HSE06 predicts that YKTe2 (P63/mmc) has a calculated direct band gap of 2.83 eV.

r2SCAN gives TiGdGe (P4/nmm) a maximum local magnetic moment of 7.31 μB, a μ0M of 0.00 T, a modulus of the electron spin polarization P(EF) of 0.0 % and a FM stabilisation energy against the most favourable competing order of -18 meV per magnetic atom. As measured, TiGdGe (I4/mmm) has a saturation moment per atom of 2.333 μB (polycrystal, 10 K, saturation magnetisation).

r2SCAN gives IrScBa2O6 (Fm-3m) a ΔEf of -2.64 eV/atom.

r2SCAN gives VCo2CuS4 (Cmm2) a theoretical density of 3.96 g/cm3, a signed distance to the hull of all other phases (positive above) of 34 meV/atom and a cohesive energy of the solid of 4.41 eV/atom.

HSE06 predicts that CsAgAs2O6 (P1) has a calculated direct band gap of 3.66 eV.

HSEsol predicts that SnLiNaSe2 (Pmn21) has a calculated band gap of 0.68 eV.

r2SCAN gives Mo2MnO7 (P-6m2) a theoretical density of 2.77 g/cm3 and a cohesive energy of the solid of 5.48 eV/atom.

r2SCAN gives ordered Na0.75Li0.25 (R-3m) a theoretical density of 0.94 g/cm3, a signed distance to the hull of all other phases (positive above) of 31 meV/atom, a cohesive energy of the solid of 1.17 eV/atom and a density of states at the Fermi energy of 0.47 per eV per atom.

HSE06 predicts that BiTlF4 (I41/amd) has a calculated band gap of 4.48 eV.

r2SCAN+U predicts that Mn3Cs4Br12 (Im-3m) has a V/N of 33.4 A^3/atom.

r2SCAN gives BePd3Mn (Pm-3m) a maximum local magnetic moment of 4.54 μB, a μ0M of 0.00 T, a modulus of the electron spin polarization P(EF) of 0.0 % and a FM stabilisation energy against the most favourable competing order of -14 meV per magnetic atom.

r2SCAN+D4 gives ClO2 (Pbca) a net magnetic moment μ of 0.00 μB/atom.

PBE predicts that Gd2CO (R-3m) has a theoretical density of 8.82 g/cm3, a signed distance to the hull of all other phases (positive above) of -27 meV/atom, a cohesive energy of the solid of 6.21 eV/atom and a density of states at the Fermi energy of 0.10 per eV per atom.

the RPA on formation and cohesion (on PBEsol's orbitals) gives Rh6BaAs4 (I4/mmm) a RPA cohesive energy of 4.77 eV/atom.

r2SCAN predicts that TlCa3Ge (Cmcm) has a theoretical density of 4.45 g/cm3, a cohesive energy of the solid of 2.96 eV/atom and a density of states at the Fermi energy of 0.331 per eV per atom.

HSE06 predicts that TaLaON2 (Fmmm) has a V/N of 13.0 A^3/atom.

r2SCAN gives PbGeO3 (P2/c) a ΔEf of -1.64 eV/atom.

r2SCAN predicts that KTl (P-6) has a ΔEf of -0.14 eV/atom. When KTl (Cmce) is measured, the formation enthalpy is -13.5 kcal/mol, or -0.293 eV/atom (298 K).

r2SCAN predicts that PaYRa2O6 (Fm-3m) has a net magnetic moment μ of 0.00 μB/atom.

r2SCAN gives NiCoAs (P4/nmm) (NM calculation) a theoretical density of 8.96 g/cm3, a cohesive energy of the solid of 4.18 eV/atom and a density of states at the Fermi energy of 0.174 per eV per atom.

r2SCAN+rVV10 predicts that PbTl2GeS4 (Cc) (remark: the crystal is unstable) has a negative of the reaction energy for O2 uptake of 4.33 eV per molecule.

AFQMC on cohesion (against r2SCAN+rVV10) predicts that LiSiN (P63mc) has an AFQMC correction to the cohesive energy of -0.04 eV/atom.

PBE predicts that TaON (Pca21) (no spin) has a ΔEf of -1.84 eV/atom.

r2SCAN+U gives pyroxmangite (MnSiO3) a calculated direct band gap of 3.08 eV.